A Re dopant on a Mn site (Re_{Mn}) in orthorhombic MnFe4B2P (Fmmm) (1 out of 4) was studied in DFT-PBEsol, where its mean density of states in a window of roughly ±0.4 eV centred on EF equals 0.899 states/eV per atom, its spin polarization near the Fermi level equals -21.09 %, its cell spin magnetic moment equals 29.08 μB and its largest on-site spin moment equals 1.952 μB.
trigonal intermetallic MgLaNi2Ga2 (P-3m1) was studied in vdW-DF-C09 (remark: doubtful: it includes the strain energy of another functional's geometry), where its formation energy equals -0.5 eV/atom.
Within DFT-r2SCAN, Au7CdAg2 (C2/m) (remark: doubtful: the k-mesh, or the interpolation on it, may be too coarse) is found to have a lattice parameter along the a axis of 14.88 Å, a length of lattice vector b of 4.131 Å, a unit-cell edge length c of 5.883 Å and an angle between the a and c axes of the conventional cell of 101.6 deg.
Within DFT-HSE06, a sheet of NiC4N2H8O4 (C2/m) (2 layers) is found to have an E_vac − E_VBM of 6.5 eV.
Within HSE12, the (100) surface of BaFeRhAs2 (I-4m2) (6.0 Å film) is found to have a computed energy band gap of 0.0 eV.
Zr substituting for Ta in Ta2GaC MAX phase (P63/mmc) (1 in 16) was studied in DFT-PBEsol, where its mean density of states in a window of roughly ±0.4 eV centred on EF equals 0.351 states/eV per atom.
Within DFT-PBEsol, the (100) face of tetragonal MgAl2GeN4 (I-42m) (4.5 Å slab) is found to have a surface energy of 3.5 J/m2.
Within AM05, Ca4CdAu3Zn8 (Cm) (remark: doubtful: it includes the strain energy of another functional's geometry) is found to have an energy of mixing ΔE_mix (reference states: CaAuZn2 and CaCdZn2, both in space group Cmcm) of 5.152 meV per atom.
Ag2Zn5Al (I4/mmm) was studied in r2SCAN+SOC, where its mean density of states in a window of roughly ±0.4 eV centred on EF equals 0.276 states/eV per atom.
orthorhombic CoTeMoO6 (P2_12_12) was studied in HISS (remark: not the ground state; doubtful), where its conduction-band effective mass equals 1.36 mₑ.
A N dopant on an O site (N_{O}) (site 4 of 8) in monoclinic hafnium titanium oxide Hf3TiO8 (Pm) (1 out of 32) was studied in DFT-r2SCAN, where its cell spin magnetic moment equals 1 μB and its largest on-site spin moment equals 0.683 μB.
The (110) face of tetragonal intermetallic Ti2InGa (P4/mmm) (8.1 Å slab) was studied in r2SCAN+D3(BJ), where its workfunction equals 4.1 eV.
The (001) face of tetragonal yttrium gallium nitride Y4Ga2N (I4/mmm) (22.3 Å slab) was studied in DFT-r2SCAN, where its mean distance to the closest neighbouring atom equals 2.578 Å, its film thickness t from the outermost nuclear positions equals 19.96 Å and its closest atom–atom distance equals 2.320 Å.
The (110) surface of Sc2Ag3 (I4/mmm) (9.8 Å film) was studied in DFT-PBEsol, where its mean density of states in a window of roughly ±0.2 eV centred on EF equals 0.833 states/eV per atom.
Within r2SCAN+rVV10, rhombohedral NaAg3ZrSeS3 (R3m) is found to have a formation energy of -0.9 eV/atom.
Within DFT-HSE06, the (11-20) surface of YScCS (R3m) (3.6 Å film) is found to have an E_vac − E_VBM of 3.9 eV.
A W dopant on an In site (W_{In}) in chalcopyrite CuInS2 (1 out of 10) was studied in DFT-r2SCAN, where its computed largest gap near EF equals 0.302 eV and its computed energy gap between occupied and unoccupied states equals 0.000 eV. Experimentally, undoped CuInS2 (I-42d) has a band gap of 1.5 eV (optical absorption and thermoreflectance).
rhombohedral titanium molybdenum carbide TiMoC (R3m) was studied in r2SCAN+SOC, where its mean density of states in a window of roughly ±0.4 eV centred on EF equals 0.688 states/eV per atom.
Within HISS, the (101) surface of MoCuAl4 (P4/mmm) (6.7 Å film) (remark: doubtful: the cells may differ in a second way, such as a distortion that only some of them made, so their differences needn't come from the stated change) is found to have a mean density of states in a window of roughly ±0.2 eV centred on EF of 0.449 states/eV per atom.
Within DFT-PBEsol, the (110) face of D03 Fe3Ge (4.0 Å slab) is found to have a workfunction of 4.6 eV.
A Mn dopant on a Cu site (Mn_{Cu}) in hexagonal intermetallic LaNi3Cu2 (P6/mmm) (1 out of 12) was studied in DFT-r2SCAN, where its mean density of states in a window of roughly ±0.4 eV centred on EF equals 0.635 states/eV per atom, its spin polarization near the Fermi level equals -13.79 %, its cell spin magnetic moment equals 5.321 μB and its largest on-site spin moment equals 3.714 μB.
The (10-11) face of rhombohedral intermetallic Fe3Ga2 (R-3m) (8.3 Å slab) was studied in DFT-PBEsol, where its magnetic moment per atom equals 1.1 Bohr magnetons per atom.
Within r2SCAN+rVV10, a neutral Na vacancy defect (Vac_{Na}) (site 2 of 2) in rhombohedral sodium silver iodide Na4AgI5 (R-3m) (30-site supercell) is found to have a cell spin magnetic moment of 0.990 μB and a largest on-site spin moment of 0.125 μB.
Neutral antisite Sc on the Nb sublattice (Sc_{Nb}) in trigonal barium scandium niobium oxide Ba3ScNb2O9 (P-3m1) (45-site supercell) was studied in AM05 (remark: doubtful: the average over energy may be far from the value at the Fermi level itself, and can even change the other way), where its mean density of states in a window of roughly ±0.4 eV centred on EF equals 0.146 states/eV per atom.
Within MACE-MPA-0 (machine-learned potential), monoclinic Na5SbO5 (C2/m) is found to have a formation energy of -1.7 eV/atom.
Mn substituting for V in Nb2VW (P4/mmm) (1 in 8) was studied in DFT-r2SCAN (remark: not the ground state; doubtful), where its mean density of states in a window of roughly ±0.4 eV centred on EF equals 1.121 states/eV per atom.
A Te dopant on a Cl site (Te_{Cl}) (site 1 of 2) in triclinic CaHCl2 (P-1) (1 out of 20) was studied in DFT-HSE06, where its lattice parameter along the a axis equals 4.131 Å, its length of lattice vector b equals 7.185 Å, its unit-cell edge length c equals 9.932 Å, its doped-site bond distance d_avg, averaged over the 3 nearest neighbours equals 3.248 Å and its change in average atomic volume equals 6.137 %.
monoclinic vanadium sulfide V5S8 (C2/m) was studied in PBEsol+DMFT, where its long-time d-shell moment in the paramagnet (maximum over sites) equals 2.090 μB and its max. d-shell μ_inst equals 2.479 μB.
Within DFT-r2SCAN, a neutral Ge vacancy defect (Vac_{Ge}) in tetragonal Ca2Ir2GeSi (P4mm) (24-atom supercell, elemental reference states) is found to have a formation enthalpy of 2.8 eV.
The (100) face of orthorhombic Sn2Ge3C (Imm2) (9.7 Å slab) was studied in DFT-HSE06, where its computed energy band gap equals 0.4 eV.
Within SevenNet-l3i5+D3(BJ) (machine-learned potential), a Zn dopant on a Fe site (Zn_{Fe}) (site 1 of 2) in triclinic iron chloride FeCl3 (P1) (1 out of 8) (remark: doubtful: it relaxed to a cell whose proportions differ from the given one's by over 8%) is found to have a substitution energy E_sub of -0.1 eV.
The (110) surface of Nb4Mo3Cr (P4/mmm) (4.5 Å film) was studied in DFT-HSE06 (remark: doubtful: it includes the strain energy of another functional's geometry), where its surface energy equals 2.6 J/m2.